Calculated properties

At the DFT-HSE06 level, Sb at the Hf position in HfNi2Si2 [I4/mmm, No. 139] (1 out of 5) shows a DOS within ~0.4 eV of EF of 0.313 states/eV per atom. At the DFT-PBEsol level, CoNi2Ga6 [P-3m1] shows an atomic volume of 14.7 Å³ per atom. According to rev-vdW-DF2, W6Si3C2N [P2, No. 3] (remark: doubtful: it includes the strain energy of another functional's geometry) has a formation energy from the elements of 0.04 eV/atom. According to HISS, the (010) face of Y6CuSe3S2 [C2/m, No. 12] (11.9 Å thin film) (remark: doubtful: it includes the strain energy of another functional's geometry) has a surface energy per unit area of 0.98 J/m². At the DFT-r2SCAN level, Sr3Ta2O8 [R-3m, No. 166] shows a median optical transition energy of 9.394 eV. According to DFT-PBEsol, Pt3GeBi5 [P31m, No. 157] (remark: without LO-TO splitting) has an ω_max(Γ) of 218 cm^-1. According to DFT-PBEsol, CoCu3Al [I4mm, No. 107] has an atomic volume of 11.7 Å³ per atom. According to DFT-HSE06, the (001) surface of ThPt2 [I4/mmm] (21.5 Å film) has a calculated band gap of 0.00 eV. Experiment gives bulk ThPt2 (I4/mmm) a band gap of 0 eV (metallic, no gap). According to DFT (LDA), Br at the C position in Ti3AlC [Pm-3m, No. 221] (x_Br = 14.3%) has a DOS within ~0.4 eV of EF of 0.862 states/eV per atom. According to SCAN+rVV10, Ba3CaLa2Nb2O12 [Pm, No. 6] (remark: doubtful: it includes the strain energy of another functional's geometry) has an energy of mixing ΔE_mix (reference states: Ba2LaNbO6 and Ca2LaNbO6, both in space group C2/m) of 20.55 meV per atom. At the DFT-PBEsol level, a slab cut parallel to the (001) plane of protactinium tetrachloride (approximately 8 Å thick) shows a net spin moment of 0.20 μ_B/atom. According to DFT-HSE06, Cd substituting for Mg (site 7 of 7) in Mg14ZrAl [Amm2] (1.79% Cd) has a DOS within ~0.4 eV of EF of 0.409 states/eV per atom. At the DFT-PBEsol level, Se at the S position in Co2AgS4 [I41/amd, No. 141] (1 out of 16) shows a unit cell dimension a of 6.806 angstrom, a c-axis length of 9.624 angstrom, an average distance from the dopant site to its 4 nearest neighbors of 2.377 angstrom and a change in average atomic volume of 0.992 %. According to optB88-vdW, Zn2Ga3Al3 [Immm] (remark: doubtful) has a DOS within ~0.2 eV of EF of 0.323 states/eV per atom. According to DFT-HSE06, HfZrTi2N4 [P4mm, No. 99] has a DOS within ~0.4 eV of EF of 0.321 states/eV per atom. At the HISS level, the (001) face of ZrAg4 [Immm, No. 71] (21.8 Å thin film) shows a work function of 3.35 eV. At the DFT-r2SCAN level, Zn substituting for Ni (site 4 of 4) in RhCoNi4Al6 [Pmm2] (1 in 8) shows a unit cell dimension a of 2.909 angstrom, a b of 5.749 angstrom, a c-axis length of 8.749 angstrom, an average distance from the dopant site to its 8 nearest neighbors of 2.556 angstrom and a change in average atomic volume of 1.495 %. At the r2SCAN+rVV10 level, a sheet of MgAu2F8 [C2/m] (2 layers) shows a cleaving energy of 0.39 J/m². According to DFT-PBEsol, SnBi2As2S7 [Cm, No. 8] has a volumetric mass density of 5.656 g cm⁻³, an average nearest-neighbour interatomic distance of 2.552 angstrom, a unit cell dimension a of 12.50 angstrom, a b of 3.794 angstrom, a c-axis length of 11.54 angstrom and a conventional unit-cell parameter β of 102.2 deg. According to MACE-MPA-0 (machine-learned potential), the neutral Bi vacancy in Cs2Lu2Bi2S [I4/mmm, No. 139] (35-atom supercell, referenced to the pure elements) has a formation enthalpy of 2.29 eV. According to PET-OMat-S (machine-learned potential), the (100) surface of Cs2CaCl2I2 [I4/mmm] (13.5 Å film) has a surface energy per unit area of 0.16 J/m². At the DFT (LDA) level, Au at the Zn position in wurtzite zinc oxide [P63mc, No. 186] (1 out of 18) shows a net spin magnetisation per cell of 0.927 μB and a highest spin moment of any atom of 0.296 μB. At the vdW-DF2 level, a sheet of TaSe2 [R-3m] (1 layer) shows a work function of 5.05 eV. Experiment gives TaSe2 (P63/mmc) a work function of 5.5 eV (film, 4 layers, in-situ ultraviolet photoemission). According to BEEF-vdW, MgSc2Zn [Fm-3m, No. 225] has an atomic volume of 20.9 Å³ per atom. At the PBEsol+SOC level, the (010) face of MnBSi [P21/m, No. 11] (4.3 Å thin film) shows a work function of 4.75 eV. At the DFT-PBEsol level, Bi at the Hg position in Mg3HgSe4 [Pmn21, No. 31] (1 out of 4) shows a substitutional energy of 1.21 eV. According to DFT-PBEsol, the neutral Sr vacancy in SrMoNiP2 [I-4m2, No. 119] (25-atom host supercell) has a DOS within ~0.4 eV of EF of 0.531 states/eV per atom. According to DFT-PBEsol, Hf at the Zr position in Mg2ZrIr3 [P2/m, No. 10] (1 out of 8) has a substitutional energy of -0.24 eV. At the vdW-DF2 level, D019 WIr3 [P63/mmc] shows a formation energy from the elements of -0.31 eV/atom. At the DFT-PBEsol level, Hf6Sn2Ge [P-62m, No. 189] shows a calculated band gap of 0.00 eV. At the WC level, a neutral N interstitial in Ta3Ni [Pm-3n] (32-atom cell) shows a DOS within ~0.4 eV of EF of 0.904 states/eV per atom. According to DFT-PBEsol, the (100) face of AgCuAl2Se4 [I-42m, No. 121] (5.6 Å thin film) has a conduction band minimum below the vacuum level of 4.82 eV.